Computed values

* tetragonal ordered Sr₀.₅Ca₀.₅AgF₄ (I422): r2SCAN volume 14.6 Å³ per atom
* orthorhombic FePt (Pmma): PET-OMat-S (machine-learned potential) volume 12.9 Å³ per atom [experiment: FePt (P4/mmm): volume = 13.80 Å³/atom (diffraction)]